DFT results

We ran r2SCAN on Y2MgZrO6 in P21/c and found that its maximum phonon wavenumber is 696 cm^-1, its maximum longitudinal phonon frequency at the Gamma point is 695 cm^-1, its phonon band center is 340 cm^-1, its T_D derived from the average phonon frequency is 652 K, its widest phononic band gap is 0 cm^-1 and its zero-point vibrational energy is 63.2 meV atom⁻¹.

We ran r2SCAN+U on Ca5MnO6 in C2/m and found that its maximum phonon wavenumber is 566 cm^-1, its maximum longitudinal phonon frequency at the Gamma point is 557 cm^-1, its phonon band center is 290 cm^-1, its T_D derived from the average phonon frequency is 556 K, its widest phononic band gap is 0 cm^-1 and its zero-point vibrational energy is 53.9 meV atom⁻¹.

When KMgSb in P4/nmm is calculated with r2SCAN+rVV10, the maximum phonon wavenumber is 281 cm^-1, the maximum longitudinal phonon frequency at the Gamma point is 274 cm^-1, the phonon band center is 139 cm^-1, the T_D derived from the average phonon frequency is 266 K, the widest phononic band gap is 38 cm^-1 and the zero-point vibrational energy is 25.8 meV atom⁻¹.

We ran r2SCAN on Pr4O4(PO4)Cl in Pmn21 and found that its maximum phonon wavenumber is 1075 cm^-1, its phonon band center is 348 cm^-1, its T_D derived from the average phonon frequency is 668 K, its widest phononic band gap is 339 cm^-1, its zero-point vibrational energy is 64.8 meV atom⁻¹ and its constant-volume specific heat (Cv, 298 K) is 0.356 kJ/(kg K).

When AgCrF6 in P-1 is calculated with r2SCAN+U, the maximum phonon wavenumber is 722 cm^-1, the maximum longitudinal phonon frequency at the Gamma point is 722 cm^-1, the phonon band center is 294 cm^-1, the T_D derived from the average phonon frequency is 563 K, the widest phononic band gap is 26 cm^-1 and the zero-point vibrational energy is 54.6 meV atom⁻¹.

When CrSeS in P63mc is calculated with r2SCAN+rVV10, the maximum phonon wavenumber is 414 cm^-1, the phonon band center is 232 cm^-1, the T_D derived from the average phonon frequency is 444 K, the widest phononic band gap is 58 cm^-1, the zero-point vibrational energy is 43.1 meV atom⁻¹ and the constant-volume specific heat (Cv, 298 K) is 0.408 kJ/(kg K).

When Sr2Bi in I4/mmm is calculated with r2SCAN+rVV10 (remark: may be too low, without LO-TO splitting), the maximum phonon wavenumber is 151 cm^-1.

We ran r2SCAN on Hg-1212 (Ba2CaCu2HgO6) in P4/mmm and found that its maximum phonon wavenumber is 665 cm^-1, its maximum longitudinal phonon frequency at the Gamma point is 664 cm^-1, its phonon band center is 256 cm^-1, its T_D derived from the average phonon frequency is 491 K, its widest phononic band gap is 0 cm^-1 and its zero-point vibrational energy is 47.6 meV atom⁻¹.

We ran r2SCAN on rhombohedral calcium uranate and found that its maximum phonon wavenumber is 757 cm^-1, its maximum longitudinal phonon frequency at the Gamma point is 757 cm^-1, its phonon band center is 339 cm^-1, its T_D derived from the average phonon frequency is 650 K, its widest phononic band gap is 0 cm^-1 and its zero-point vibrational energy is 63.0 meV atom⁻¹.

We ran r2SCAN+rVV10 on ZnIn2Te4 in I-4 and found that its maximum phonon wavenumber is 194 cm^-1, its maximum longitudinal phonon frequency at the Gamma point is 194 cm^-1, its phonon band center is 112 cm^-1, its T_D derived from the average phonon frequency is 215 K, its widest phononic band gap is 16 cm^-1 and its zero-point vibrational energy is 20.8 meV atom⁻¹.

We ran r2SCAN on Ta2NiRuSn2 in I-42d and found that its maximum phonon wavenumber is 277 cm^-1, its maximum longitudinal phonon frequency at the Gamma point is 277 cm^-1, its phonon band center is 169 cm^-1, its T_D derived from the average phonon frequency is 325 K, its widest phononic band gap is 10 cm^-1 and its zero-point vibrational energy is 31.5 meV atom⁻¹.

When BaLaAgSe2S in Cmcm is calculated with r2SCAN+rVV10, the maximum phonon wavenumber is 266 cm^-1, the phonon band center is 126 cm^-1, the T_D derived from the average phonon frequency is 241 K, the widest phononic band gap is 33 cm^-1, the zero-point vibrational energy is 23.3 meV atom⁻¹ and the constant-volume specific heat (Cv, 298 K) is 0.251 kJ/(kg K).

When MgRu2O6 in P321 is calculated with r2SCAN (remark: may be too low, without LO-TO splitting), the maximum phonon wavenumber is 729 cm^-1.

When Sr2ZnO3 in Pnma is calculated with r2SCAN, the maximum phonon wavenumber is 551 cm^-1, the maximum longitudinal phonon frequency at the Gamma point is 551 cm^-1, the phonon band center is 258 cm^-1, the T_D derived from the average phonon frequency is 494 K, the widest phononic band gap is 7 cm^-1 and the zero-point vibrational energy is 47.9 meV atom⁻¹.

We ran r2SCAN+rVV10 on beta-calcium formate and found that its maximum phonon wavenumber is 2997 cm^-1, its phonon band center is 786 cm^-1, its T_D derived from the average phonon frequency is 1508 K, its widest phononic band gap is 1307 cm^-1, its zero-point vibrational energy is 146.2 meV atom⁻¹ and its constant-volume specific heat (Cv, 298 K) is 0.970 kJ/(kg K).

We ran r2SCAN on monoclinic Ni4B3 and found that its maximum phonon wavenumber is 734 cm^-1, its phonon band center is 350 cm^-1, its T_D derived from the average phonon frequency is 672 K, its widest phononic band gap is 76 cm^-1, its zero-point vibrational energy is 65.2 meV atom⁻¹ and its constant-volume specific heat (Cv, 298 K) is 0.505 kJ/(kg K).

When TaVO5 in P21/c is calculated with r2SCAN, the maximum phonon wavenumber is 1070 cm^-1, the maximum longitudinal phonon frequency at the Gamma point is 1070 cm^-1, the phonon band center is 387 cm^-1, the T_D derived from the average phonon frequency is 743 K, the widest phononic band gap is 186 cm^-1 and the zero-point vibrational energy is 72.0 meV atom⁻¹.

When Ga2AlCrO6 in R3 is calculated with r2SCAN+U, the maximum phonon wavenumber is 745 cm^-1, the maximum longitudinal phonon frequency at the Gamma point is 745 cm^-1, the phonon band center is 424 cm^-1, the T_D derived from the average phonon frequency is 813 K, the widest phononic band gap is 0 cm^-1 and the zero-point vibrational energy is 78.8 meV atom⁻¹.

When Heusler Co2MnSi is calculated with r2SCAN, the maximum phonon wavenumber is 381 cm^-1, the phonon band center is 261 cm^-1, the T_D derived from the average phonon frequency is 501 K, the widest phononic band gap is 0 cm^-1, the zero-point vibrational energy is 48.6 meV atom⁻¹ and the constant-volume specific heat (Cv, 298 K) is 0.433 kJ/(kg K). In experiments on it, the Debye temperature is 520 K (calorimetric, low-temperature specific heat).

We ran r2SCAN on calcite-type indium borate and found that its maximum phonon wavenumber is 1389 cm^-1, its maximum longitudinal phonon frequency at the Gamma point is 1389 cm^-1, its phonon band center is 524 cm^-1, its T_D derived from the average phonon frequency is 1005 K, its widest phononic band gap is 292 cm^-1 and its zero-point vibrational energy is 97.5 meV atom⁻¹.

We ran r2SCAN on 21R-silicon carbide and found that its maximum phonon wavenumber is 978 cm^-1, its maximum longitudinal phonon frequency at the Gamma point is 978 cm^-1, its phonon band center is 602 cm^-1, its T_D derived from the average phonon frequency is 1156 K, its widest phononic band gap is 108 cm^-1 and its zero-point vibrational energy is 112.0 meV atom⁻¹. Experimentally, SiC (3C, F-43m) has a zone-centre LO phonon of 972.9 cm⁻¹ (strain-free, Raman scattering) and a Debye temperature of 1200 K (300 K).

We ran r2SCAN on KMoO2(AsO4) in Pnma and found that its maximum phonon wavenumber is 1012 cm^-1, its maximum longitudinal phonon frequency at the Gamma point is 1012 cm^-1, its phonon band center is 385 cm^-1, its T_D derived from the average phonon frequency is 739 K, its widest phononic band gap is 219 cm^-1 and its zero-point vibrational energy is 71.7 meV atom⁻¹.

When α-VTeO4 in P21/c is calculated with r2SCAN+U+rVV10, the maximum phonon wavenumber is 1014 cm^-1, the maximum longitudinal phonon frequency at the Gamma point is 990 cm^-1, the phonon band center is 387 cm^-1, the T_D derived from the average phonon frequency is 743 K, the widest phononic band gap is 80 cm^-1 and the zero-point vibrational energy is 72.0 meV atom⁻¹.

We ran r2SCAN on Cs4KLiGa2F12 in R-3m and found that its maximum phonon wavenumber is 567 cm^-1, its maximum longitudinal phonon frequency at the Gamma point is 567 cm^-1, its phonon band center is 223 cm^-1, its T_D derived from the average phonon frequency is 428 K, its widest phononic band gap is 46 cm^-1 and its zero-point vibrational energy is 41.5 meV atom⁻¹.

We ran r2SCAN+rVV10 on Hg2SiTe4 in I-4 and found that its maximum phonon wavenumber is 373 cm^-1, its maximum longitudinal phonon frequency at the Gamma point is 373 cm^-1, its phonon band center is 121 cm^-1, its T_D derived from the average phonon frequency is 233 K, its widest phononic band gap is 175 cm^-1 and its zero-point vibrational energy is 22.6 meV atom⁻¹.

When Sb2AsSe2 in C2/m is calculated with r2SCAN+rVV10 (remark: may be too low, without LO-TO splitting), the maximum phonon wavenumber is 251 cm^-1.

When LaSnSbO6 in P312 is calculated with r2SCAN, the maximum phonon wavenumber is 683 cm^-1, the maximum longitudinal phonon frequency at the Gamma point is 682 cm^-1, the phonon band center is 358 cm^-1, the T_D derived from the average phonon frequency is 688 K, the widest phononic band gap is 64 cm^-1 and the zero-point vibrational energy is 66.7 meV atom⁻¹.

We ran r2SCAN on ruthenium sesquisilicide (Ru2Si3) in Pbcn and found that its maximum phonon wavenumber is 515 cm^-1, its maximum longitudinal phonon frequency at the Gamma point is 515 cm^-1, its phonon band center is 279 cm^-1, its T_D derived from the average phonon frequency is 535 K, its widest phononic band gap is 28 cm^-1 and its zero-point vibrational energy is 51.8 meV atom⁻¹. Experiment gives Ru2Si3 (phase not stated) a Debye temperature of 435 K (1.5 to 5 K).

We ran r2SCAN on germania (GeO2) in Pna21 and found that its maximum phonon wavenumber is 965 cm^-1, its maximum longitudinal phonon frequency at the Gamma point is 965 cm^-1, its phonon band center is 428 cm^-1, its T_D derived from the average phonon frequency is 821 K, its widest phononic band gap is 229 cm^-1 and its zero-point vibrational energy is 79.6 meV atom⁻¹. When GeO2 (amorphous) is measured, the Debye temperature is 307 K (from elastic constants, sound velocities).

We ran r2SCAN on AgCu2MnSe4 in I-42m and found that its maximum phonon wavenumber is 265 cm^-1, its phonon band center is 135 cm^-1, its T_D derived from the average phonon frequency is 260 K, its widest phononic band gap is 38 cm^-1, its zero-point vibrational energy is 25.2 meV atom⁻¹ and its constant-volume specific heat (Cv, 298 K) is 0.315 kJ/(kg K).

We ran r2SCAN on BaTm2ZnO5 in Pnma and found that its maximum phonon wavenumber is 626 cm^-1, its phonon band center is 281 cm^-1, its T_D derived from the average phonon frequency is 538 K, its widest phononic band gap is 0 cm^-1, its zero-point vibrational energy is 52.2 meV atom⁻¹ and its constant-volume specific heat (Cv, 298 K) is 0.303 kJ/(kg K).

When Ba3HfZr2O9 in P-3m1 is calculated with r2SCAN, the maximum phonon wavenumber is 805 cm^-1, the phonon band center is 280 cm^-1, the T_D derived from the average phonon frequency is 537 K, the widest phononic band gap is 131 cm^-1, the zero-point vibrational energy is 52.0 meV atom⁻¹ and the constant-volume specific heat (Cv, 298 K) is 0.341 kJ/(kg K).